At the DFT (r2SCAN) level, Heusler MnPd2In shows a lattice constant a of 6.376 Å, a density of 9.803 g/cm³, a mean distance to the nearest neighbour of 2.761 Å, a shortest distance from Pd to its first shell of neighbours of 2.761 Å and a longest distance from Pd to its first shell of neighbours of 2.761 Å. In the lab, it shows a = 6.373 Å (polycrystal, X-ray diffraction).
At the MACE-MPA-0 (machine-learned potential) level, ordered Cd0.5Zn0.5Au [P4/mmm] shows a formation energy of -0.16 eV/atom.
At the CHGNet 0.3.0 (machine-learned potential) level, zinc-blende indium phosphide [F-43m] (+2% (110) biaxial strain, out-of-plane dimension fixed) (remark: without LO-TO splitting) shows a highest zone-center phonon frequency of 215 cm-1. In the lab, unstrained InP (zinc blende (B3), F-43m) shows a highest zone-centre phonon of 306.9 cm⁻¹ (confocal micro-Raman).
According to SCAN+rVV10, B2 ZnMn [Pm-3m] (keeping the TaMn lattice) has a density of states within about 0.2 eV of the Fermi level of 0.531 states/eV per atom, a mean Fermi velocity of 5.714 10⁵ m/s, a spin polarisation near the Fermi level of -46.26 % and a largest spin moment on one atom of 3.779 μB. As measured, unstrained Mn0.50Zn0.50 (alloy, β1, CsCl type, Pm-3m) has an ordered moment of 3.4 μB (for Mn, canted, total Mn moment, neutron diffraction).
At the DFT-PBEsol level, ordered Cd0.5Zn0.5O [P-4m2] shows a volume of 13.8 Å³/atom.
According to DFT (r2SCAN), ScInN2 [Pmm2] (remark: doubtful) has a hole mass (harmonic mean over directions) of 0.821 m_e.
At the DFT-PBEsol level, 2H-silver aluminate shows a formation energy of -2.02 eV/atom.
At the PET-OMat-S (machine-learned potential) level, Hf2CS [R3m] shows a bulk modulus of 176 GPa.
According to MACE-MPA-0 (machine-learned potential), CuCoP [F-43m] has a volume of 12.2 Å³/atom.
According to AM05, double perovskite strontium aluminum tantalate (at a pressure of 10 GPa) has a volume of 11.2 Å³/atom.
According to DFT (r2SCAN), BaPtBiO6 [P312] (+0.5% strain applied along the [11-20] axis) (remark: without LO-TO splitting) has a highest zone-center phonon frequency of 637 cm-1.
At the DFT (r2SCAN) level, anatase (titanium dioxide) (shear strain of +3% between the [100] and [001] directions) shows a lowest optical phonon at the zone centre (negative if imaginary) of 137.8 cm⁻¹ and a lattice thermal conductivity across the c axis at 300 K of 11.08 W/(m K). In experiments on TiO2 (I41/amd), the thermal conductivity is 13.9 W/(m K) (film, 345 nm, in the basal plane, 295 K, beam-offset time-domain thermoreflectance).
At the r2SCAN0 level, cadmium silicon phosphide chalcopyrite ((100) plane strained biaxially by +1%) shows a calculated band gap of 2.87 eV. Experiment gives unstrained CdSiP2 (I-42d) a band gap of 2.2 eV.
According to DFT-PBEsol, Ga2AlAs3 [Cmc21] has a longitudinal speed of sound in a polycrystal of 5.117 km/s, a transverse speed of sound in a polycrystal of 2.930 km/s and an elastic Debye temperature of 342.2 K.
At the MS-B86bl level, MgTaCu2 [Pmmm] shows a density of states within about 0.2 eV of the Fermi level of 0.585 states/eV per atom and a mean Fermi velocity of 5.698 10⁵ m/s.
According to DFT-PBEsol, ordered Cs0.5Rb1.5KAs [P3m1] (at a pressure of 2 GPa) (remark: without LO-TO splitting) has a highest zone-center phonon frequency of 153 cm-1.
According to DFT-PBEsol, magnesium tin nitride [P3m1] (remark: without LO-TO splitting) has a highest zone-center phonon frequency of 658 cm-1.
According to DFT-PBEsol, Ruddlesden-Popper Sr3Fe2O6 [I4/mmm] (shear strain of +1.5% between the [001] and [110] directions) (remark: not the ground state) has a lowest optical phonon at the zone centre (negative if imaginary) of 88.01 cm⁻¹.
At the DFT-PBEsol level, In5Ga2As3Sb4 [R3m] shows a bulk modulus of 49 GPa.
At the PET-OMAD-S (machine-learned potential) level, ordered Mg0.5Cd0.5Se0.5Te0.5 [R3m] shows a lowest optical phonon at the zone centre (negative if imaginary) of 35.12 cm⁻¹, a mean lattice thermal conductivity at 300 K of 5.387 W/(m K), a lattice thermal conductivity across the c axis at 300 K of 5.799 W/(m K), a lattice thermal conductivity along the c axis at 300 K of 4.561 W/(m K) and a mean lattice thermal conductivity at 300 K with a single isotope of each element of 5.502 W/(m K).
At the hybrid DFT (HSE06) level, NbW4Mo [C2/m] (+3% strain applied along the [010] axis) shows a volume of 16.2 Å³/atom.
At the hybrid DFT (HSE06) level, Ga3NP2 [I-4m2] shows a calculated band gap of 1.11 eV.
At the rev-vdW-DF2 level, ScRhTe [F-43m] ((001) plane strained biaxially by +2.25%) (remark: doubtful: the gap is so narrow that the bands may be crossed or inverted) shows a calculated smallest direct gap of 0.090 eV.
According to TASK, ordered AlAs0.5Sb0.5 [P3m1] has a mean electron effective mass of 0.17 m_e.